Computed values

[r2SCAN+rVV10] RbGeP (Cm): atomic volume = 37.6 Å^3/atom
[r²SCAN] PuNi3-type Fe3Gd: atomic volume = 16.0 Å^3/atom; vs experiment: volume = 15.70 Å³/atom (diffraction)
[r²SCAN] Fr2KZnF6 (Fm-3m): atomic volume = 18.9 Å^3/atom
[r²SCAN] Sn2Na6S7 (C2/c): atomic volume = 24.7 Å^3/atom; vs experiment: volume = 24.72 Å³/atom (diffraction)
[r²SCAN] Ni8Hf (I4/mmm): atomic volume = 11.5 Å^3/atom
[r²SCAN] Ba5Au3 (C2/m): atomic volume = 39.2 Å^3/atom
[r²SCAN] Pd4Eu3P4 (Pmmm): atomic volume = 19.0 Å^3/atom
[r2SCAN+rVV10] C11H15N5O3 (P-1): atomic volume = 8.8 Å^3/atom
[r²SCAN] V3GeC (Cmcm): atomic volume = 11.9 Å^3/atom
[r²SCAN] MoPaDyO6 (P42nm): atomic volume = 13.9 Å^3/atom
[r2SCAN+rVV10] C16H18O6 (P-1): atomic volume = 8.6 Å^3/atom; vs experiment: volume = 9.42 Å³/atom (299 K, diffraction)
[r2SCAN+rVV10] C10H16Ag2Br4N4 (P21/c): atomic volume = 12.1 Å^3/atom; vs experiment: volume = 12.67 Å³/atom (291 K, diffraction)
[r²SCAN] Ga2Ti2Mg (P4/mbm): atomic volume = 16.9 Å^3/atom
[r2SCAN+rVV10] C5H11NO2S (C2/c): atomic volume = 8.6 Å^3/atom; vs experiment: volume = 9.06 Å³/atom (105 K, diffraction)
[r²SCAN] PdCo8Hf3 (R3m): atomic volume = 13.3 Å^3/atom
[r2SCAN+rVV10] C4H14F6N8S2Si (P-1): atomic volume = 9.5 Å^3/atom; vs experiment: volume = 9.86 Å³/atom (100 K, diffraction)
[r2SCAN+rVV10] HgRbSb (P63/mmc): atomic volume = 36.1 Å^3/atom
[r²SCAN] Zn3PtSc4 (Pmmm): atomic volume = 18.2 Å^3/atom
[r2SCAN+rVV10] RuLiCs2Br6 (P-3m1): atomic volume = 30.2 Å^3/atom
[r2SCAN+rVV10] CuGdRbS3 (Cmcm): atomic volume = 24.7 Å^3/atom
[r2SCAN+rVV10] RuNaCsBr6 (C2): atomic volume = 36.8 Å^3/atom
[r2SCAN+rVV10] HgKSbTe3 (Cmc21): atomic volume = 33.3 Å^3/atom
[r²SCAN] Sr3Au2Al4 (C2/m): atomic volume = 26.3 Å^3/atom
[r²SCAN] IrNi2Co (P2/m): atomic volume = 11.7 Å^3/atom
[r2SCAN+U] FeY2LiO6 (R-3): atomic volume = 10.4 Å^3/atom
[r²SCAN] Au3Ca7 (P63mc): atomic volume = 31.2 Å^3/atom; vs experiment: Au3Ca7 (Pbca): volume = 31.17 Å³/atom (diffraction)
[r²SCAN] Mg4Rh2AgAu (R-3m): atomic volume = 15.9 Å^3/atom
[r²SCAN] K2ZnS2O8 (P21/c): atomic volume = 14.6 Å^3/atom; vs experiment: volume = 14.58 Å³/atom (293 K, diffraction)
[r²SCAN] Sn3LaBa (Cmcm): atomic volume = 34.8 Å^3/atom
[r2SCAN+rVV10] C8H12MnN10O2 (Cc): atomic volume = 9.7 Å^3/atom
[r²SCAN] Al6TiSc (P4/mmm): atomic volume = 16.2 Å^3/atom
[r²SCAN] Al3AgSr2 (Cm): atomic volume = 25.3 Å^3/atom